Simulation summary

tetragonal IrLaBa3 (space group P4/mmm); r2SCAN; calculated band gap 0.00 eV
tetragonal AlZnON (space group I4_1md); r2SCANh; calculated band gap 3.29 eV
trigonal Sn2LaKTe2O12 (space group P312); HSE06; calculated band gap 4.70 eV
cubic TaTi3 (space group Fm-3m); r2SCAN+rVV10; calculated band gap 0.00 eV; vs experiment: TaTi3 (phase not stated): band gap = 0 eV (a metal, no gap)
monoclinic SnIn4ZnN6 (space group P2_1); HSE06; calculated band gap 0.91 eV
orthorhombic B2O3 (boron oxide) (space group Pbca); r2SCAN; calculated band gap 9.20 eV; vs experiment: B2O3 (amorphous): optical gap = 7.2 eV
tetragonal Pb4SrSeS4 (space group I4/m); HSE06; calculated band gap 1.63 eV
Cs2HgSnTe4 (space group P4/nbm); DD-r2SCANH with spin-orbit coupling; calculated band gap 1.26 eV
triclinic Rb3Ba2W2O12As (space group P1); r2SCAN0; calculated band gap 6.35 eV
tetragonal GaIn6 (space group P4/mmm); r2SCAN; calculated band gap 0.00 eV
rhombohedral S12CO2 (space group R-3m); HSE06+D3; calculated band gap 3.47 eV
tetragonal AlV3H (space group P4_2/mnm); r2SCAN; calculated band gap 0.00 eV
monoclinic RuFeSi3 (space group P2_1/c); HSE06; calculated band gap 1.22 eV
Hf3AsSe2 (space group P-62m); r2SCAN+rVV10; calculated band gap 0.00 eV
Ti5Si3 (space group I4/mcm); r2SCAN; calculated band gap 0.00 eV; vs experiment: Ti5Si3 (P63/mcm): band gap = 0 eV (metallic, no gap)
rhombohedral ordered Ga1.5Al0.5O3 (space group R-3); HSE06; calculated band gap 5.31 eV; vs experiment: Ga1.5Al0.5O3 (alloy, monoclinic beta, C2/m): band gap = 5.15 eV (film, XPS energy loss onset)
rhombohedral Sr2Li2N (space group R-3m); vdW-DF3-opt2; calculated band gap 0.00 eV
trigonal V2CH (space group P3m1); r2SCAN; calculated band gap 0.00 eV
rhombohedral BaPdF6 (barium hexafluoropalladate) (space group R-3m); HSE06; calculated band gap 4.30 eV
Sc3Se4 (space group C2/m); r2SCAN; calculated band gap 0.00 eV
tetragonal ordered Ge0.75Si0.25OSe (space group P-4); HSE06; calculated band gap 2.91 eV
AuAlTe2 (space group Ibam); HSE06; calculated band gap 1.41 eV
MgHgSi2As4 (space group I-4); DD-RSH-CAM with spin-orbit coupling; calculated band gap 1.56 eV
monoclinic Zn2CdRb2GeTe6 (space group C2/c); HSE06; calculated band gap 1.29 eV